| Compound | Symmetry | System | Functional | Remark | Result | observed |
|---|---|---|---|---|---|---|
| NbGeP | P4/nmm, tetragonal | - | HSE | - | lowest q = 0 optical phonon frequency ν_opt (minus sign if imaginary) 113.2 1/cm | - |
| MnCo | Pmma, orthorhombic | 2 GPa | GGA-PBEsol | - | lowest q = 0 optical phonon frequency ν_opt (minus sign if imaginary) 160.8 1/cm | - |
| In₃Ga₂B₂As₇ | R3m, rhombohedral | lattice parameters set to In₃Ga₂B₂P₇ values | GGA-PBEsol | - | computed band gap 0.00 eV | - |
| TaNb₃P₃N | Cm, monoclinic | - | r²SCAN | - | density of states N(E) averaged over approximately E_F ± 0.4 eV 0.180 states/eV per atom; largest normal-mode wavenumber at the simulation cell's Brillouin-zone center 452.5 1/cm; E_mix (ref. TaNb₃P₄ and TaNb₃N₄, both Cm) 158.4 meV per atom | - |
| Mn₂CdGe | I4mm, tetragonal | - | r²SCAN | doubtful: the cells may be in different spin or electronic states, so their differences needn't come from the stated change; without LO-TO splitting | highest optical phonon frequency at Γ 382 1/cm | - |
| CdZn₃SiO₆ | R3m, rhombohedral | - | SevenNet-0+D3(BJ) (machine-learned potential) | without LO-TO splitting | highest optical phonon frequency at Γ 722 1/cm | - |
| Ir2Cu2Ni | C2/m | - | PET-OMat-S (machine-learned potential) | - | lowest q = 0 optical phonon frequency ν_opt (minus sign if imaginary) 64.45 1/cm | - |
| V₃IrRh₂ | C2/m, monoclinic | - | GGA-PBEsol | - | volume 13.3 Å³/atom | - |
| AlCl₂I | C2/m, monoclinic | - | HSE06+D3 | doubtful: it relaxed to a cell whose proportions differ from the given one's by over 8%; without LO-TO splitting | highest optical phonon frequency at Γ 554 1/cm | - |
| Al2AuZn3 | R-3m | - | r²SCAN | - | ρ × λ parallel to the c axis 7.319 10⁻¹⁶ Ω m² | - |
| ReB2-type ruthenium diboride | P6₃/mmc, hexagonal | - | HSEsol | - | computed band gap 0.00 eV | RuB2 (orthorhombic layered, puckered boron honeycomb, Pmmn): band gap = 0 eV (metallic, no gap) |
| Al₃Se₂S₂ | C2/m, monoclinic | - | LDA | doubtful: it includes the strain energy of another functional's geometry | enthalpy of formation -0.91 eV/atom | - |
| Al₃PAs₂ | P6₃mc, hexagonal | - | HSE | - | computed band gap 2.36 eV | - |
| γ-germanium nitride | - | under uniaxial strain of -1.5% in the [111] direction | r²SCAN | - | a 8.186 Å; calculated density 6.635 g/cm3; nearest-neighbor distance averaged over all atoms 1.911 Å; shortest Ge–neighbor distance in the first coordination shell 1.871 Å; longest center-to-vertex distance in the Ge coordination polyhedron 1.985 Å; mean ε_trans 0.208 % | unstrained Ge3N4 (γ, spinel, Fd-3m): a = 8.213 Å, density = 6.57 g/cm³ |
| La₂S₂Po | C2/m, monoclinic | - | GGA-PBEsol | - | volume 30.0 Å³/atom | - |
| beta-GaS | P63/mmc | started as P63/mmc | rev-vdW-DF2 | doubtful: two programs disagree under rev-vdW-DF2 | lattice thermal conductivity κ_L along c at 300 K 1.840 W/(m K) | thermal conductivity = 10 W/(m K) (single crystal, in the basal plane, 295 K, steady-state heat flow) |
| Ti₂CSi | P6₃/mmc, hexagonal | - | HSE12 | without LO-TO splitting | highest optical phonon frequency at Γ 665 1/cm | - |
| 9R-barium ruthenate | - | under uniaxial strain of -3.6% in the [11-20] direction | optB88-vdW | - | total energy per atom referenced to zero strain 8.927 meV per atom; tension-positive uniaxial stress -5.578 GPa | - |
| Ti₂CuAl | Amm2, orthorhombic | lattice parameters set to Sc₂CuAl values | r2SCAN+SOC | - | density of states N(E) averaged over approximately E_F ± 0.2 eV 1.315 states/eV per atom; Fermi-surface average of v_F 2.097 10⁵ m/s | - |
| CaAg₂SiS₃Se | P1, triclinic | - | rev-vdW-DF2 | - | hole effective mass (harmonic mean over directions) 0.381 m_e | - |
| As₂OSeS | P1, triclinic | - | GGA-PBEsol | - | enthalpy of formation -0.45 eV/atom | - |
| ordered Sn₀.₄Si₀.₁Ge₀.₅ | R3m, rhombohedral | - | rev-vdW-DF2 | - | computed band gap 0.00 eV | - |
| barium orthogermanate | Ama2, orthorhombic | - | GGA-PBEsol | doubtful | hole effective mass (harmonic mean over directions) 1.628 m_e | - |
| Hf₄RhZn | P4/mmm, tetragonal | (001)-plane biaxial strain: +3% | r²SCAN | - | density of states N(E) averaged over approximately E_F ± 0.2 eV 0.578 states/eV per atom; total energy per atom referenced to zero strain 20.68 meV per atom; ⟨σ_∥⟩ (tension positive) 5.663 GPa | - |
| ordered In₀.₅Al₀.₅P₀.₅Sb₀.₅ | Cm, monoclinic | - | GGA-PBEsol | - | CBM effective mass 0.08 m_e | - |
| CdZn₂SeTe₂ | P2, monoclinic | under uniaxial strain of -1.2% in the [010] direction | PET-OMAD-S (machine-learned potential) | without LO-TO splitting | highest optical phonon frequency at Γ 208 1/cm | - |
| stannite copper cadmium germanium selenide | I-42m, tetragonal | under uniaxial strain of +1.6% in the [100] direction | BEEF-vdW | - | lowest q = 0 optical phonon frequency ν_opt (minus sign if imaginary) 43.80 1/cm | - |
| AgGaC₄N₄ | P-43m, cubic | - | DD-RSH-CAM | - | computed band gap 9.08 eV | - |
| Nb₂Ru | I4/mmm, tetragonal | - | GGA-PBEsol | without LO-TO splitting | highest optical phonon frequency at Γ 247 1/cm | - |
| La2YAlO6 | R-3 | - | PET-MAD-S 1.6+D3(BJ) (machine-learned potential) | without LO-TO splitting | highest optical phonon frequency at Γ 698 1/cm | - |
| Fr2CsRbPt2H4 | Amm2 | - | GGA-PBEsol | - | G_H 5.15 GPa; polycrystalline Young's modulus (Hill) 13.94 GPa; largest normal-mode wavenumber at the simulation cell's Brillouin-zone center 1984 1/cm; E_mix (ref. Fr₃CsPt₂H₄ and CsRb₃Pt₂H₄, both Amm2) 3.959 meV per atom; ν (Hill average) 0.352; v_L (polycrystal) 1.791 km s⁻¹ | - |
| CdB₂GeO₆ | R-3, rhombohedral | - | r²SCAN | - | lowest q = 0 optical phonon frequency ν_opt (minus sign if imaginary) 142.2 1/cm; average high-frequency dielectric constant 3.410; static refractive index n(0) averaged over directions 1.847; n_e − n_o -0.113 | - |